We ran CHGNet 0.3.0 (machine-learned potential) on MnSeO4 (space group Cmcm) and found that its cell volume per atom is 13.9 Å3/atom. Measurements on MnSeO4 (Pnma) find a volume of 13.39 Å³/atom (diffraction).
We ran PBEsol on SnPtO4 (space group I41md) and found that its cell volume per atom is 11.5 Å3/atom.
We ran PET-OMat-S (machine-learned potential) on Lu2S3 (space group Pnma) (uniaxial strain ∥ [001]: +1%) and found that its cell volume per atom is 20.4 Å3/atom.
When LiCu3ZrTe4 (space group P-43m) is calculated with LAK, the cell volume per atom is 27.7 Å3/atom.
When Ga2AlP3 (space group Cm) (+2% biaxial strain in the (010) plane) is calculated with r2SCAN, the cell volume per atom is 20.9 Å3/atom.
When BaOsF6 (space group R-3m) is calculated with HSE06, the cell volume per atom is 15.1 Å3/atom.
We ran LDA on TaAs2PO10 (space group Fmmm) (at a pressure of 8 GPa) and found that its cell volume per atom is 9.4 Å3/atom.
When BaFe4InO7 (space group F-43m) is calculated with PBEsol (remark: not the ground state), the cell volume per atom is 13.1 Å3/atom.
When Mg2SrUO6 (space group R-3) is calculated with PBEsol+U+D4, the cell volume per atom is 13.7 Å3/atom.
We ran r2SCAN+D3(BJ) on C6H10S6 (space group C2) (at 6 GPa) and found that its cell volume per atom is 10.3 Å3/atom.
We ran PET-OMat-S+D3(BJ) (machine-learned potential) on wurtzite HgTe (space group P63mc) and found that its cell volume per atom is 35.2 Å3/atom. In the lab, HgTe (F-43m) shows a volume of 33.50 Å³/atom (diffraction).
We ran PBEsol on Ca6Mg2CN (space group P4/mmm) (at a pressure of 1 GPa) and found that its cell volume per atom is 24.9 Å3/atom.
We ran r2SCAN on Hf2Zr2CrN5 (space group Immm) (ferromagnetic order) and found that its cell volume per atom is 11.4 Å3/atom.
When FePtPd3Ni3 (space group Pmm2) is calculated with SevenNet-0 (machine-learned potential), the cell volume per atom is 13.4 Å3/atom.
We ran r2SCAN+SOC on V3Ga3Al2 (space group Pmmm) and found that its cell volume per atom is 14.1 Å3/atom.
When MgSiO3 (space group P21/c) (+2% biaxial strain in the (100) plane) is calculated with PBEsol, the cell volume per atom is 10.8 Å3/atom. Experimentally, unstrained MgSiO3 (Pbca) has a volume of 10.40 Å³/atom (diffraction).
When La2FeO4 (space group I4/mmm) is calculated with rMS-RPBEl, the cell volume per atom is 13.8 Å3/atom.
When CaSrO4 (space group C2/m) (at a pressure of 12 GPa) is calculated with LDA, the cell volume per atom is 11.2 Å3/atom.
We ran PBEsol on Zr4C2PO (space group R-3m) and found that its cell volume per atom is 13.8 Å3/atom.
We ran rev-vdW-DF2 on MoSnS4 (space group Pmmn) and found that its cell volume per atom is 20.5 Å3/atom.
When Pb2PdO3 (space group Immm) is calculated with PBEsol, the cell volume per atom is 15.3 Å3/atom.
We ran HSE06+D3 on C4H12As10S8 (space group P-1) (at a pressure of 2 GPa) and found that its cell volume per atom is 16.2 Å3/atom.
When V6AlGa (space group P-4m2) (-0.5% biaxial strain parallel to (001)) is calculated with PET-OMat-S (machine-learned potential), the cell volume per atom is 13.8 Å3/atom.
When NaB6C (space group Amm2) (+3% biaxial strain in the (001) plane) is calculated with PBEsol, the cell volume per atom is 8.4 Å3/atom.